{"formula": "tetragonal ordered ZnS0.2Se0.8", "sg": "I-4", "xc": "DFT-PBEsol", "calculated smallest direct gap [eV]": 1.388, "experiment": "ZnS0.2Se0.8 (P63mc): band gap = 2.84 eV (nanostructure, UV-vis absorption edge)"}
{"formula": "O1-NiO2", "sg": "P-3m1", "xc": "HSE06+D3", "lattice constant a [Å]": 2.761, "density [g/cm³]": 4.971, "mean distance to the nearest neighbour [Å]": 1.846, "shortest distance from Ni to its first shell of neighbours [Å]": 1.846, "longest distance from Ni to its first shell of neighbours [Å]": 1.846}
{"formula": "ZrPt2S3Se3", "sg": "P3m1", "xc": "rVV10", "lowest optical phonon at the zone centre (negative if imaginary) [cm⁻¹]": 25.38}
{"formula": "monoclinic GaAl2InO6", "sg": "Cm", "xc": "SOGGA", "formation energy [eV/atom]": -2.35}
{"formula": "Y2Zr2Ir4AlGa", "sg": "C222", "xc": "HISS", "volume [Å³/atom]": 19.6}
{"formula": "orthorhombic Al2Ga2AsP2Sb", "sg": "Cmm2", "xc": "GFN1-xTB (tight binding)", "bulk modulus [GPa]": 67}
{"formula": "AgZnInS3", "sg": "Cm", "xc": "DFT-r2SCAN", "formation energy [eV/atom]": -0.71}
{"formula": "cubic TiAu3NaTe4", "sg": "P-43m", "xc": "SevenNet-l3i5 (machine-learned potential)", "formation energy [eV/atom]": -0.46}
{"formula": "KAlS2", "sg": "I-4m2", "xc": "revTPSS", "electron effective mass [m_e]": 0.42}
{"formula": "rhombohedral ZrBi2SrO6", "sg": "R-3", "xc": "MACE-MPA-0 (machine-learned potential)", "formation energy [eV/atom]": -2.32}
{"formula": "tetragonal HfBa2S4", "sg": "I4/mmm", "case": "biaxially strained by -1.5% in the (001) plane", "xc": "HISS+SOC", "calculated band gap [eV]": 2.02}
{"formula": "tetragonal RhZr2Mg", "sg": "P4mm", "xc": "optB88-vdW", "lowest optical phonon at the zone centre (negative if imaginary) [cm⁻¹]": 124.1}
{"formula": "tetragonal ZnBeO2", "sg": "I-42d", "xc": "DFT-r2SCAN", "lattice constant a [Å]": 4.264, "lattice constant c [Å]": 7.932, "density [g/cm³]": 4.901, "mean distance to the nearest neighbour [Å]": 1.739}
{"formula": "trigonal Sn2SiC", "sg": "P3m1", "case": "+1% strain applied along the [0001] axis", "xc": "DFT-PBEsol", "lowest optical phonon at the zone centre (negative if imaginary) [cm⁻¹]": 54.34}
{"formula": "cubic CuAuCa2", "sg": "Fm-3m", "xc": "AM05", "volume [Å³/atom]": 22.4}
{"formula": "hexagonal AcRbSe2", "sg": "P6_3/mmc", "case": "with the lattice vectors of RbAcTe2", "xc": "DFT-HSE06", "calculated smallest direct gap [eV]": 3.029}
{"formula": "Ag2SnPbBr6", "sg": "Cm", "case": "-1% biaxial strain in the (001) plane", "xc": "DFT-PBEsol", "remark": "without LO-TO splitting", "highest zone-center phonon [cm-1]": 159}
{"formula": "triclinic MoCrTa4Ti4", "sg": "P-1", "case": "(001) biaxial strain, ε∥ = -3.6%, ε⊥ = 0", "xc": "DFT-r2SCAN", "mean distance to the nearest neighbour [Å]": 2.593, "shortest distance from Ti to its first shell of neighbours [Å]": 2.572, "longest distance from Ti to its first shell of neighbours [Å]": 3.325}
{"formula": "cubic OsSi2", "sg": "Fm-3m", "xc": "AM05", "remark": "without LO-TO splitting", "highest zone-center phonon [cm-1]": 299}
{"formula": "Ag2HgSnSSe3", "sg": "Cm", "xc": "DFT-PBEsol", "lowest optical phonon at the zone centre (negative if imaginary) [cm⁻¹]": 21.24}
{"formula": "monoclinic CdCu2SiSeTe3", "sg": "Cm", "xc": "DFT-HSE06", "lowest optical phonon at the zone centre (negative if imaginary) [cm⁻¹]": 45.60}
{"formula": "tetragonal MgGeSb2", "sg": "I-42d", "xc": "DFT-PBEsol", "calculated smallest direct gap [eV]": 0.300}
{"formula": "CdGeN2", "sg": "I-42d", "xc": "PBEsol on HSE06 bands + SOC", "hole mobility at 300 K (in the basal plane) [cm²/(V s)]": 24.77, "hole mobility at 300 K (along c) [cm²/(V s)]": 33.29, "hole mobility at 300 K (in the strained plane, on average) [cm²/(V s)]": 24.77, "hole mobility at 300 K (normal to the strained plane) [cm²/(V s)]": 33.29}
{"formula": "B1 HfN", "case": "+0.8% strain applied along the [111] axis", "xc": "DFT-r2SCAN", "lattice constant a [Å]": 4.530, "density [g/cm³]": 13.75, "mean distance to the nearest neighbour [Å]": 2.265, "shortest distance from Hf to its first shell of neighbours [Å]": 2.265, "longest distance from Hf to its first shell of neighbours [Å]": 2.265, "mean transverse strain [%]": -0.247, "experiment": "unstrained HfN (NaCl type, Fm-3m): density = 13.936 g/cm³ (powder, 302 K, X-ray diffraction); unstrained HfN (cubic, Fm-3m): a = 4.526 Å"}
{"formula": "monoclinic Sc4GaInN6", "sg": "Cm", "xc": "DFT-r2SCAN", "formation energy [eV/atom]": -1.40}
{"formula": "triclinic SiGe2P3", "sg": "P-1", "xc": "rVV10", "volume [Å³/atom]": 22.1}
{"formula": "K2SCl4IBr", "sg": "I4", "xc": "DFT-PBEsol", "volume [Å³/atom]": 28.3}
{"formula": "rhombohedral Bi2Te3", "case": "at 3 GPa", "xc": "rVV10", "volume [Å³/atom]": 33.7, "experiment": "Bi2Te3 (R-3m) at ambient pressure: volume = 33.95 Å³/atom (diffraction)"}
{"formula": "rhombohedral BiFeLa3", "sg": "R3m", "case": "biaxially strained by +2% in the (0001) plane", "xc": "HSE12s+SOC", "volume [Å³/atom]": 30.1}
{"formula": "monoclinic Ta2MnO6", "sg": "C2/m", "xc": "DFT-HSE06", "largest spin moment on one atom [μB]": 4.612}
{"formula": "trigonal SnSi5C4Ge2", "sg": "P3m1", "xc": "HSEsol", "density of states within about 0.4 eV of the Fermi level [states/eV per atom]": 0.111}
{"formula": "tetragonal Au2Cs3I", "sg": "P4/mmm", "xc": "SevenNet-0 (machine-learned potential)", "bulk modulus [GPa]": 9}